First-principles data

[PBEsol] Pt₂Ge₃ (P3̄m1) (remark: without LO-TO splitting): highest phonon wavenumber at q = 0 (without LO–TO splitting) = 201 cm⁻¹
[PET-OMAD-S (machine-learned potential)] TiNb₂N₃ (P6̄m2) (remark: without LO-TO splitting): highest phonon wavenumber at q = 0 (without LO–TO splitting) = 616 cm⁻¹
[PBEsol] NaNCO (R3m) (remark: without LO-TO splitting): highest phonon wavenumber at q = 0 (without LO–TO splitting) = 2268 cm⁻¹
[PET-MAD-S 1.6+D3(BJ) (machine-learned potential)] rhombohedral aluminium trifluoride, at p = 2.5 GPa (remark: without LO-TO splitting): highest phonon wavenumber at q = 0 (without LO–TO splitting) = 693 cm⁻¹
[PBEsol] FeSi-type osmium monosilicide (P2₁3) (remark: without LO-TO splitting): highest phonon wavenumber at q = 0 (without LO–TO splitting) = 477 cm⁻¹
[PBEsol] CdPbSe₂ (P4̄m2) (remark: without LO-TO splitting): highest phonon wavenumber at q = 0 (without LO–TO splitting) = 161 cm⁻¹
[r2SCAN] fluorite-type cobalt disilicide (Fm3̄m) (remark: without LO-TO splitting): highest phonon wavenumber at q = 0 (without LO–TO splitting) = 348 cm⁻¹
[r2SCAN] Mo₂AsN (P6̄m2) (remark: without LO-TO splitting): highest phonon wavenumber at q = 0 (without LO–TO splitting) = 446 cm⁻¹
[MACE-MPA-0 (machine-learned potential)] NiRhAl (P3m1) (remark: without LO-TO splitting): highest phonon wavenumber at q = 0 (without LO–TO splitting) = 339 cm⁻¹
[PBEsol] half-Heusler ScNiSb, -0.5% isotropic strain within the (111) plane (remark: without LO-TO splitting): highest phonon wavenumber at q = 0 (without LO–TO splitting) = 251 cm⁻¹
[PBEsol] ordered Sc₀.₅Ga₀.₅N (R3̄m), same cell size and shape as ScInN₂ (remark: without LO-TO splitting): highest phonon wavenumber at q = 0 (without LO–TO splitting) = 529 cm⁻¹
[PBEsol] wurtzite AlN (P63mc), at 2 GPa (remark: without LO-TO splitting): highest phonon wavenumber at q = 0 (without LO–TO splitting) = 726 cm⁻¹ [expt.: AlN (F-43m): highest zone-centre phonon 646 cm⁻¹ (film, infrared spectroscopic ellipsometry)]
[PBEsol] ordered In₀.₅Al₀.₅N (R3m) (remark: without LO-TO splitting): highest phonon wavenumber at q = 0 (without LO–TO splitting) = 717 cm⁻¹
[PET-OMAD-S (machine-learned potential)] Ba₂AsCl (R3̄m) (remark: without LO-TO splitting): highest phonon wavenumber at q = 0 (without LO–TO splitting) = 145 cm⁻¹
[PBEsol] perovskite potassium zinc trifluoride (remark: without LO-TO splitting): highest phonon wavenumber at q = 0 (without LO–TO splitting) = 423 cm⁻¹ [expt.: highest zone-centre phonon 408 cm⁻¹ (at room temperature, by infrared reflectivity, on a single crystal)]
[rev-vdW-DF2] B1 hafnium(III) nitride (remark: without LO-TO splitting): highest phonon wavenumber at q = 0 (without LO–TO splitting) = 502 cm⁻¹
[PET-OMat-S (machine-learned potential)] Ti₂TaRu₃ (P4/mmm) (remark: without LO-TO splitting): highest phonon wavenumber at q = 0 (without LO–TO splitting) = 309 cm⁻¹
[PBEsol] ordered Ga₀.₂₅Al₀.₇₅As (P4̄3m) (remark: without LO-TO splitting): highest phonon wavenumber at q = 0 (without LO–TO splitting) = 372 cm⁻¹
[PBEsol] B1 barium monosulfide, at p = 1 GPa (remark: without LO-TO splitting): highest phonon wavenumber at q = 0 (without LO–TO splitting) = 152 cm⁻¹ [expt.: BaS (Fm-3m) at ambient pressure: highest zone-centre phonon 150 cm⁻¹ (infrared reflection TO mode)]
[PET-OMAD-S (machine-learned potential)] YZn₅ (P6/mmm) (remark: without LO-TO splitting): highest phonon wavenumber at q = 0 (without LO–TO splitting) = 249 cm⁻¹
[PBEsol] In2GaAs3 (P-3m1) (remark: without LO-TO splitting): highest phonon wavenumber at q = 0 (without LO–TO splitting) = 148 cm⁻¹
[LDA] cadmium carbodiimide (CdCN₂) (R3̄m) (remark: without LO-TO splitting): highest phonon wavenumber at q = 0 (without LO–TO splitting) = 2082 cm⁻¹
[EAM (force field)] AgCuAl₂ (P4/mmm) (remark: doubtful: it relaxed to a cell whose proportions differ from the given one's by over 8%; without LO-TO splitting): highest phonon wavenumber at q = 0 (without LO–TO splitting) = 283 cm⁻¹
[r2SCAN] CuIr (P4/mmm) (remark: without LO-TO splitting): highest phonon wavenumber at q = 0 (without LO–TO splitting) = 246 cm⁻¹
[MACE-MPA-0 (machine-learned potential)] Ru₂CuAl (Pmm2) (remark: without LO-TO splitting): highest phonon wavenumber at q = 0 (without LO–TO splitting) = 315 cm⁻¹
[PBEsol] RuCoSi2 (P4/mmm) (remark: without LO-TO splitting): highest phonon wavenumber at q = 0 (without LO–TO splitting) = 468 cm⁻¹
[PET-OMat-S (machine-learned potential)] purple plague (AuAl2) (Fm-3m) (remark: without LO-TO splitting): highest phonon wavenumber at q = 0 (without LO–TO splitting) = 231 cm⁻¹
[PBEsol] ordered Ga₀.₅Al₀.₅N (R3m), at p = 1.5 GPa (remark: without LO-TO splitting): highest phonon wavenumber at q = 0 (without LO–TO splitting) = 714 cm⁻¹
[PET-MAD-S 1.6 (machine-learned potential)] Nb₂MoRu (P4/mmm) (remark: without LO-TO splitting): highest phonon wavenumber at q = 0 (without LO–TO splitting) = 255 cm⁻¹
[PET-OMAD-S (machine-learned potential)] B2 AgCd, at p = 3 GPa (remark: without LO-TO splitting): highest phonon wavenumber at q = 0 (without LO–TO splitting) = 149 cm⁻¹
[PBEsol] TiSiC₂ (P4̄m2), same cell size and shape as GeSiC₂ (remark: without LO-TO splitting): highest phonon wavenumber at q = 0 (without LO–TO splitting) = 793 cm⁻¹
[PET-OMat-S (machine-learned potential)] ordered Nb₀.₅Ta₀.₅Mo (Cmmm) (remark: without LO-TO splitting): highest phonon wavenumber at q = 0 (without LO–TO splitting) = 224 cm⁻¹